First-principles data

Within PBE+U, Cs2Fe4GeO9 in C2, no. 5 is found to have a lattice constant a of 9.614 Å, a lattice constant b of 13.61 Å, a lattice constant c of 6.088 Å and a β of the conventional cell of 122.5 °.

Within PBEsol, niningerite (MgS) is found to have a calculated smallest direct gap of 3.684 eV.

Within r2SCAN, Sn8Ge7C in F-43m, no. 216 (remark: doubtful: it includes the strain energy of another functional's geometry) is found to have an energy of formation of 0.2 eV per atom.

Within HSE06, a sheet of Fe2AsI (-0.5% uniaxial strain in its plane, at right angles to a shortest lattice vector) is found to have a largest spin moment on one atom of 3.219 μB.

Within PBEsol, MoP2 in C2/m, no. 12 (uniaxially strained by -1% along [010]) is found to have a density of states within about 0.2 eV of the Fermi level of 0.214 states/eV per atom, an energy relative to the unstrained cell of 1.390 meV/atom and a uniaxial stress, positive in tension of -3.067 GPa.

Within mBJ, Mg4Zn4S5Se3 in R3m, no. 160 is found to have a hole mass (harmonic mean over directions) of 0.606 m_e.

Within PBE, MgZn7O8 in Pm is found to have a volume of 12 Å³ per atom.

Within PBE, BiMn2AsO6 in R3, no. 146 (lattice fixed to that of BiMn2SbO6) is found to have a mean distance to the nearest neighbour of 1.944 Å and a mean distance from the As site to its 3 nearest neighbours of 1.887 Å.

Within rev-vdW-DF2, rutile-type IrO2 is found to have a bulk modulus of 283 GPa.

Sr2NbTiO6 in P4/mmm (+0.8% uniaxial strain along [001]) was studied in PBE, where its density of states within about 0.2 eV of the Fermi level equals 0.205 states/eV per atom, its energy relative to the unstrained cell equals 0.642 meV/atom and its uniaxial stress, positive in tension equals 2.194 GPa.

InGaSSe in P-6m2, no. 187 (under an applied pressure of 6 GPa) was studied in r2SCAN0, where its calculated smallest direct gap equals 2.786 eV.

ZrTiO4 in C2/m, no. 12 (-1.5% (001) biaxial strain, out-of-plane dimension fixed) was studied in rigid-ion Morse (force field), where its energy relative to the unstrained cell equals 8.614 meV/atom and its mean in-plane stress, positive in tension equals -7.452 GPa.

Within PBEsol, WMoO6 in Pmma is found to have an energy of formation of -2.0 eV per atom.

CdTiPAs in R3m (+2% biaxial strain in the (0001) plane, other dimensions held) was studied in PBEsol, where its calculated smallest direct gap equals 1.081 eV.

TiHf2TaO8 in Pmmm, no. 47 was studied in PET-OMat-S (machine-learned potential), where its bulk modulus equals 218 GPa.

Within r2SCAN, YNbCS in R3m, no. 160 is found to have a density of states within about 0.2 eV of the Fermi level of 0.246 states/eV per atom and a mean Fermi velocity of 3.193 10⁵ m/s.

As measured, unstrained ZnO (P63mc) has a volume of 11.80 Å³/atom (diffraction). Within rigid-ion Morse (force field), rocksalt ZnO in Fm-3m, no. 225 (uniaxially strained by -1% along [110]) is found to have a volume of 9 Å³ per atom.

When unstrained BN (F-43m) is measured, the volume is 5.91 Å³/atom (diffraction). Within PET-OMat-S (machine-learned potential), w-BN in P6_3mc, no. 186 ((10-10)-plane biaxial strain: +1.6%) is found to have a volume of 6 Å³ per atom.

BaCuGaH6 in F-43m (on the lattice of BaCuAlH6) was studied in PBEsol, where its calculated band gap equals 0.0 eV.

Within PBE, CaMgSi in Pnma (+1.6% uniaxial strain along [001]) is found to have an energy relative to the unstrained cell of 1.276 meV/atom and a uniaxial stress, positive in tension of 1.102 GPa.

Cd3Cu3P4 in P-42m, no. 111 (under an applied pressure of 2 GPa) was studied in PBE (remark: doubtful), where its density of states within about 0.2 eV of the Fermi level equals 0.506 states/eV per atom.

Within PBE+D3(BJ), CdI2-type PtSe2 ((0001)-plane biaxial strain: -3%) is found to have a strain normal to the (0001) plane of 4.689 %.

Hg4TeSe3 in P-43m, no. 215 was studied in PET-OMAD-S (machine-learned potential), where its longitudinal speed of sound in a polycrystal equals 2.861 km/s, its transverse speed of sound in a polycrystal equals 1.305 km/s and its elastic Debye temperature equals 140.5 K.

Experiment gives Al0.5In0.5N (alloy, wurtzite, P63mc) an optical gap of 2.56 eV (film, sputtered on sapphire, degenerate n-type 10^20-10^21 cm-3, Burstein-Moss shifted). InAlN2 in Cm, no. 8 ((001)-plane biaxial strain: +0.8%) was studied in PBE, where its calculated band gap equals 1.3 eV.

A sheet of Sn2S3Se (+3% uniaxial strain along a shortest lattice vector) was studied in r2SCAN, where its electron affinity equals 5.4 eV.

In2Ga6Te3Se5 in P3m1, no. 156 was studied in PBE+D3(BJ), where its mean electron mass equals 0.07 electron masses.

Within r2SCAN, InAl5P6 in P3m1, no. 156 is found to have a hole mass (harmonic mean over directions) of 0.413 m_e.

Within r2SCAN+D4, InGaN2 in P-4m2, no. 115 ((001)-plane biaxial strain: +1%) (remark: without LO-TO splitting) is found to have a top optical phonon of 625 cm⁻¹.

Bi2SbGaTe6 in Cm, no. 8 ((100)-plane biaxial strain: -1.5%) was studied in rev-vdW-DF2, where its longest distance from Sb to its first shell of neighbours equals 3.314 Å and its strain normal to the (100) plane equals 1.821 %.

Within PBE+D3(BJ), Ga8Te3Se3S2 in Pm, no. 6 (sheared by +2.25% between the [100] and [010] axes) is found to have a hole mass (harmonic mean over directions) of 0.219 m_e, an energy relative to the unstrained cell of 1.279 meV/atom and a shear stress of 0.709 GPa.

Within SevenNet-l3i5 (machine-learned potential), InNaSe in P4/mmm is found to have a volume of 33 Å³ per atom.

Within r2SCAN, Ba2GaTaO6 in P4/mmm, no. 123 ((100)-plane biaxial strain: +2.4%) is found to have a calculated smallest direct gap of 2.251 eV.